Ge2 Rh2 Tb1 (I4/mmm), (100) facet, film 8.2 angstroms in thickness by LDA+U => magnetic moment per atom 1.23 μB/atom
Mn1 Rh2 S4 (I4<sub>1</sub>/amd), Ni incorporated on the Mn sublattice (Ni<sub>Mn</sub>), site fraction 1/4 by PBEsol+DMFT => largest persistent d-electron local moment in the paramagnet 4.669 μB, largest instantaneous d-shell magnetic moment 4.708 μB
Al2 Ga1 Ge1 La2 (P-6m2), (11-20) facet, film 6.5 angstroms in thickness by HSE06 (remark: doubtful: it includes the strain energy of another functional's geometry) => E<sub>surf</sub> 1.28 J/m²
Ba5 Ca1 Mg4 (P4/mmm), Al incorporated on the Mg sublattice (Al<sub>Mg</sub>) (site 2 of 2), site fraction 1/16 by PBEsol => ΔE<sub>sub</sub> -0.12 eV
Cd1 Ge2 O7 Sn1 (Imma) by HSE06 => calculated maximum gap around the Fermi energy 2.470 eV, calculated electronic gap between occupied and empty levels 2.470 eV
Hf4CuGaC2 (P-6m2) by r²SCAN => a-axis lattice constant 3.267 Å, c-axis length 13.64 Å
Ba8 Bi5 Te1 (I-4), neutral Te antisite on the Bi site (Te<sub>Bi</sub>) (site 2 of 2), 28 atoms per supercell by HISS (remark: doubtful: the average over energy may be far from the value at the Fermi level itself, and can even change the other way) => N(E) within ~0.4 eV of E<sub>F</sub> 0.486 states/eV per atom
Rh5Ni4 (I4/mmm) by r²SCAN => N(E) within ~0.2 eV of E<sub>F</sub> 1.065 states/eV per atom, spin polarization P close to the Fermi level -10.97 %, highest spin moment of any atom 0.930 μB
lutetium vanadate (C2/c), Na incorporated on the vanadium sublattice (Na<sub>V</sub>), site fraction 1/4 by r²SCAN => net magnetic moment of the simulation cell (spin only) 4 μB, highest spin moment of any atom 0.762 μB
germanium monotelluride (P3m1), 2D slab, layer count 3 by HSE06 => calculated band gap 0.66 eV; vs observed: bulk GeTe (distorted rock salt, R3m): band gap 0.6 eV
zinc-blende beryllia, (110) facet, film 5.4 angstroms in thickness by rMGGAC => calculated smallest valence-to-conduction band gap at the same k-point 6.676 eV; vs observed: bulk BeO (P63mc): band gap 10.6 eV
antimony thiophosphate (C222<sub>1</sub>), (110) facet, film 10.9 angstroms in thickness by PBEsol (remark: doubtful: the cells may differ in a second way, such as a distortion that only some of them made, so their differences needn't come from the stated change) => CBM depth below vacuum 4.27 eV
HP-clinoenstatite magnesium metasilicate, Ge incorporated on the Si sublattice (Ge<sub>Si</sub>), site fraction 1/12 by PBE0 => calculated maximum gap around the Fermi energy 7.057 eV, calculated electronic gap between occupied and empty levels 7.057 eV; vs observed: undoped MgSiO3 (enstatite, Pbca): band gap 8.8 eV (300 K, normal-incidence specular reflectance)
B1 Nb1 O4 (F-43m) by SevenNet-l3i5 (machine-learned potential) => lowest zone-center optical phonon frequency (negative if imaginary) -100.1 cm^-1
Mg3ZrPd4 (P4/mmm), neutral Mg vacancy (14-fold site), 32-atom cell by revTPSS => N(E) within ~0.4 eV of E<sub>F</sub> 0.515 states/eV per atom
In3 Ni1 (P4<sub>2</sub>/mnm) by GAM => N(E) within ~0.4 eV of E<sub>F</sub> 0.447 states/eV per atom
Ba3 Fe1 O6 Sb2 (P-3m1), (10-10) facet, film 5.0 angstroms in thickness by PBEsol+DMFT (remark: not the ground state) => largest persistent d-electron local moment in the paramagnet 4.409 μB, largest instantaneous d-shell magnetic moment 4.471 μB
Cu2Sb2Se5, neutral Sb vacancy in a sheet, 36-atom cell by r²SCAN => vertical distance between the top and bottom atoms 6.456 Å, average displacement of first-nearest-neighbor atoms away from the defect site -0.780 Å, largest displacement magnitude among host-lattice atoms 2.717 Å
HT-TiPtGe (Pnma), (001) surface, 7.5 Å film by r²SCAN => E<sub>surf</sub> 1.99 J/m²
Mo5 Nb1 (C2/m), W incorporated on the Nb sublattice (W<sub>Nb</sub>), site fraction 1/6 by HSE06 => N(E) within ~0.4 eV of E<sub>F</sub> 0.429 states/eV per atom
Al4 Co1 Ir1 Rh1 (Amm2) by OFR2 => volume per atom 14.0 Å³/atom
TiCo3 (P63/mmc), (0001) surface, 14.4 Å film by PBEsol => highest spin moment of any atom 1.291 μB
Fe25 Ir2 (R3m), long dopant–dopant distance by PBEsol (remark: doubtful: the cells may be in different spin or electronic states, so their differences needn't come from the stated change) => E<sub>int</sub> of the pair (< 0 for attraction) -0.147 eV
In5 La1 Re1 (P4/mmm) by SevenNet-0 (machine-learned potential) => volume per atom 25.0 Å³/atom
Mo2SSeTe2 (Cm), sheet, 2 layers by HSE06+D3 => ⟨d<sub>NN</sub>⟩ 2.507 Å, vertical distance between the top and bottom atoms 10.70 Å, mean spacing of neighbouring layers 6.915 Å
Al4 Ba4 N1 O1 P4 (Cmmm) by r²SCAN => crystal density 3.925 g/cm3, ⟨d<sub>NN</sub>⟩ 2.457 Å, a-axis lattice constant 5.670 Å, unit-cell parameter b 21.35 Å, c-axis length 5.670 Å, average bond length from O to its 4 closest atoms 2.056 Å
Al3 Ga2 N5 (C2/m), neutral vacant Al site (Va<sub>Al</sub>) (site 2 of 2), vs. pure elements, 40 atoms/cell by MACE-MPA-0 (machine-learned potential) => energy of formation 4.25 eV
BaSrAl4O8 (P1) by SevenNet-0+D3(BJ) (machine-learned potential) (remark: doubtful: the cell and its end members may not have kept one structure) => enthalpy of mixing ΔH<sub>mix</sub> from the C2 end members SrAl<sub>2</sub>O<sub>4</sub> and BaAl<sub>2</sub>O<sub>4</sub> 6.221 meV per atom
V3Mo3Si2 (R32), (10-10) surface, 5.8 Å film by PBEsol => N(E) within ~0.2 eV of E<sub>F</sub> 1.095 states/eV per atom
Bi2 Se1 Te2 (P2<sub>1</sub>/m) by TM (remark: doubtful: it includes the strain energy of another functional's geometry) => heat of formation -0.24 eV/atom; vs observed: Bi2 Se1 Te2 (R-3m): formation enthalpy -102 kJ/mol (at 298 K, by electromotive force measurements)
Sb1 Se2 Tl1 (P1), neutral vacant Se site (Va<sub>Se</sub>) (site 3 of 4), 32 atoms per supercell by PBEsol => largest displacement magnitude among host-lattice atoms 0.457 Å
SrTeO4 (P2/c), (010) surface, 6.0 Å film by HSE06 => ⟨d<sub>NN</sub>⟩ 1.974 Å, vertical distance between the film's topmost and bottommost nuclei 4.236 Å, minimum atomic pair distance r<sub>min</sub> 1.822 Å